Computed values

BLYP run on trigonal NiAgPd2In2 (space group P3m1) finished: density of states within about 0.2 eV of the Fermi energy = 0.472 states/eV per atom
HISS run on monoclinic CoGe2 (space group C2/m), +1% equibiaxial strain in (001) finished: density of states within about 0.2 eV of the Fermi energy = 0.327 states/eV per atom
PET-MAD-S 1.6 (machine-learned potential) run on orthorhombic RaSr2RhO5 (space group Immm) (remark: without LO-TO splitting) finished: highest phonon wavenumber at q = 0 (without LO–TO splitting) = 574 cm^-1
SOGGA11 run on orthorhombic Mn2Co3Au3 (space group Pmmm) finished: calculated Eg = 0.00 eV
DFT (PBEsol) run on hexagonal V2CrB6 (space group P6/mmm) finished: magnetization M = 0.09 μB per atom
DFT (r2SCAN) run on orthorhombic Ag2HgSnS2Se2 (space group Fmm2) (remark: doubtful) finished: median ħω of optical transitions = 3.324 eV
HSE06+D3 run on TeO3 (space group Ama2) finished: calculated Eg = 2.61 eV; vs experiment: TeO3 (VF3-type rhombohedral (phase I, beta-TeO3), R-3c): band gap 3.25 eV (powder)
hybrid DFT (HSE06) run on hexagonal Bi2CN2O2 (space group P6_3/mmc) (remark: doubtful: it includes the strain energy of another functional's geometry) finished: E_f = -0.42 eV atom⁻¹
OFR2 run on DyFe3B2 (space group P6/mmm) finished: spin polarisation of the electronic states near the Fermi level = -60.82 %, largest atomic spin magnetic moment = 4.609 μ_B
DFT-LDA run on Y4Zn4AlPb (space group P4/m), -2.4% biaxial strain in the (100) plane finished: density of states within about 0.2 eV of the Fermi energy = 0.687 states/eV per atom
DFT-LDA run on monoclinic CoCu2Al4 (space group C2/m) finished: atomic volume = 12.8 Å³/atom
DFT-LDA run on NaReF6 (space group Fm-3m) finished: spin polarisation of the electronic states near the Fermi level = 100 %, largest atomic spin magnetic moment = 1.483 μ_B
r2SCAN+rVV10 run on monoclinic Ti2MoSeTe5 (space group Cm) finished: ⟨dNN⟩ (Ti site, 6-fold coordination) = 2.743 Å
r2SCAN+D3(BJ) run on tetragonal TaNbS (space group P4mm) finished: unit-cell edge length a = 3.316 Å, c = 9.179 Å, ρ = 10.06 g/cm^3, average nearest-neighbor distance = 2.571 Å
DFT (r2SCAN) run on HfZrW2Si2 (space group Amm2) finished: density of states within about 0.2 eV of the Fermi energy = 0.457 states/eV per atom
MN12-SX run on WO3 (space group Pm-3m) finished: calculated Eg (direct) = 3.143 eV; vs experiment: WO3 (P21/c): smallest direct gap 3.5 eV (direct optical gap, photoelectrochemical)
DFT (PBEsol) run on orthorhombic U2O2Cl5 (space group Cmmm) finished: unit-cell edge length a = 8.301 Å, cell parameter along the b axis = 13.67 Å, c = 4.095 Å, ρ = 4.898 g/cm^3, average nearest-neighbor distance = 2.416 Å; vs experiment: a = 8.431, b = 13.663, c = 4.106 Å (X-ray diffraction, on the paper's own axes)
DFT (PBEsol) run on monoclinic HfSnW2O10 (space group Cm) finished: atomic volume = 13.5 Å³/atom
DFT (r2SCAN) run on trigonal PtCu5Co4 (space group P3m1) (remark: doubtful: it includes the strain energy of another functional's geometry) finished: E_f = 0.07 eV atom⁻¹
DFT (PBEsol) run on VW4Ge3 (space group I4/mcm), +1.5% biaxial strain in the (001) plane, other dimensions held (remark: doubtful: the average over energy may be far from the value at the Fermi level itself, and can even change the other way) finished: density of states within about 0.4 eV of the Fermi energy = 0.552 states/eV per atom
DFT (r2SCAN) run on hcp Ru (space group P63/mmc) finished: ρ = 12.38 g/cm^3, average nearest-neighbor distance = 2.644 Å, unit-cell edge length a = 2.709 Å, c = 4.265 Å, ⟨dNN⟩ (Ru site, 12-fold coordination) = 2.677 Å; vs experiment: density 12.45 g/cm³ (cph, 293 K), a = 2.7, c = 4.27 Å (hcp, 298 K)
DFT-LDA run on trigonal ZrTaC2 (space group P-3m1) finished: density of states within about 0.4 eV of the Fermi energy = 0.256 states/eV per atom
DFT (r2SCAN) run on orthorhombic NbGe (space group Immm), -1.5% [100] uniaxial strain finished: atomic volume = 17.5 Å³/atom
B3PW91 run on 6H-SiC, [1-100]–[11-20] shear strain: +2.25% finished: calculated Eg (direct) = 4.544 eV, median ħω of optical transitions = 9.133 eV; vs experiment: unstrained SiC (3C, F-43m): smallest direct gap 6.0 eV (298 K)
DFT-LDA run on tetragonal FeCo4Ga3 (space group P4/mmm) finished: density of states within about 0.2 eV of the Fermi energy = 0.622 states/eV per atom, spin polarisation of the electronic states near the Fermi level = -1.70 %, largest atomic spin magnetic moment = 2.695 μ_B
hybrid DFT (HSE06) run on orthorhombic PbZn4S3Se2 (space group Imm2) finished: calculated Eg (direct) = 2.277 eV, orientationally averaged effective hole mass (harmonic average) = 0.945 m_e
hybrid DFT (HSE06) run on rhombohedral SnGe6Se3Te4 (space group R3m) finished: calculated Eg (direct) = 0.644 eV
CAM-B3LYP run on tetragonal MgAu2SiSe4 (space group I-42m) finished: calculated Eg = 3.35 eV
DFT (r2SCAN) run on rhombohedral Pb3Hg2S4Te (space group R3m), at p = 2 GPa finished: density of states within about 0.2 eV of the Fermi energy = 0.064 states/eV per atom
PBEsol+D3 run on orthorhombic C4H10N2O2 (space group Pnma), -0.8% equibiaxial strain in (100) finished: orientationally averaged effective hole mass (harmonic average) = 3.175 m_e
DFT (r2SCAN) run on rhombohedral NiPbBr6 (space group R-3) finished: E_f = -0.64 eV atom⁻¹
DFT-LDA run on tetragonal Ti5Co3 (space group P4/mmm), at p = 9 GPa finished: density of states within about 0.2 eV of the Fermi energy = 0.971 states/eV per atom